Simulation summary

Compound & Symmetry & System & Theory & Remark & Result & observed \\
\hline
Cs2NaTbCl6 & Fm-3m & - & HSE06 & - & net moment 0.60 μB per atom & - \\
CaGa$_2$Se$_2$Te$_2$ & Cccm & +3.6% biaxial strain in the (001) plane, other dimensions held & B3LYP & - & calculated smallest direct gap 2.231 eV & - \\
Pb$_4$S$_4$SeZn & R3m & - & HSE06 & - & calculated smallest direct gap 1.903 eV & - \\
CoIn$_2$O$_6$Ti & R3 & - & PBEsol+DMFT & - & largest lasting moment of a d shell in the paramagnet 2.846 μB; largest instantaneous moment of a d shell 2.875 μB & - \\
La3B2C2N2 & C2/m & - & AM05 & - & energy of formation -0.79 eV per atom & - \\
CdMnSe$_2$ & Cm & -0.8% biaxial strain in the (001) plane & PBE0 & - & net moment 0.00 μB per atom & - \\
Ga3Al2P4Sb & Imm2 & +1.5% biaxial strain in the (001) plane & HSE06 & - & longest distance from Ga to its first shell of neighbours 2.588 Å; strain normal to the (001) plane -1.373 % & - \\
Co$_7$Rh & Fm$\bar{3}$m & +1.5% biaxial strain in the (001) plane & PET-OMat-S (machine-learned potential) & - & volume 11.5 Å³ per atom & - \\
trigonal Nb2MoReS8 (niobium molybdenum rhenium sulfide) & P3m1, trigonal & - & r2SCAN+rVV10 & - & lattice constant a 3.275 Å; lattice constant c 24.32 Å; density 5.325 g/cm³; mean distance to the nearest neighbour 2.436 Å & - \\
Ni$_{13}$Pd$_3$ & P$\bar{6}$m2 & at 2.5 GPa & MEAM (force field) & - & volume 11.7 Å³ per atom & - \\
Ga$_2$Pu & P6/mmm & - & HISS & - & calculated band gap 0.00 eV & - \\
C$_2$InSnV$_4$ & P$\bar{6}$m2 & on the lattice of V4C2SnGe & r²SCAN & - & density of states within about 0.2 eV of the Fermi level 0.606 states/eV per atom; shear modulus (Hill average) 103.8 GPa; Young's modulus (Hill average) 266.2 GPa; elastic constant C11 295.0 GPa; elastic constant C12 101.4 GPa; elastic constant C13 186.4 GPa & - \\
In$_3$S$_2$Te$_2$ & C2/m & - & r²SCAN & - & density 5.871 g/cm³; mean distance to the nearest neighbour 2.745 Å; lattice constant a 13.26 Å; lattice constant b 4.023 Å; lattice constant c 7.101 Å; β of the conventional cell 97.35 ° & - \\
Co$_2$CuTi$_3$ & P$\bar{3}$m1 & - & LDA & - & net moment 0.00 μB per atom & - \\
CdSn2Te3 & I4/mmm & - & HSE06 & - & density of states within about 0.2 eV of the Fermi level 0.142 states/eV per atom & - \\
Mg$_3$N$_4$SnSr & Cm & - & HSE12 & - & calculated smallest direct gap 2.418 eV & - \\
Mn2CoSi & F-43m & on the lattice of Mn2CoZn & PBEsol+DMFT & - & calculated band gap 0.00 eV & - \\
Cs2Hg2Se3 & C2/m & - & HSE06 & - & volume 36.5 Å³ per atom & - \\
MoSe$_6$V$_2$ & P1 & Cm order & PBEsol+DMFT & - & largest lasting moment of a d shell in the paramagnet 0.331 μB; largest instantaneous moment of a d shell 1.857 μB; mass enhancement of the quasiparticles 1.267 & - \\
CdCo7O8 & P3m1 & - & r²SCAN & not the ground state & net moment 1.31 μB per atom & - \\
Ba$_3$O$_5$Ti & P$\bar{4}$3m & - & LDA & - & calculated smallest direct gap 2.148 eV & - \\
In$_4$Se$_8$Sn & R3m & +3% uniaxial strain along [1-100], other dimensions held & LDA & - & density of states within about 0.4 eV of the Fermi level 0.408 states/eV per atom & - \\
CoGeO$_3$ (cobalt metagermanate) & R32 & spins alternating (10-10) planes & GGA-PBEsol & - & density of states within about 0.4 eV of the Fermi level 0.550 states/eV per atom; largest spin moment on one atom 2.399 μB; energy relative to the ferromagnetic start -20.26 meV per Co atom & CoGeO3 (C2/c): ordered moment = 4.39 μB (single crystal, for Co, 3 K, single-crystal neutron diffraction) \\
AlC$_2$Nb$_6$Sn & Fm$\bar{3}$m & - & SOGGA & - & density of states within about 0.2 eV of the Fermi level 1.438 states/eV per atom & - \\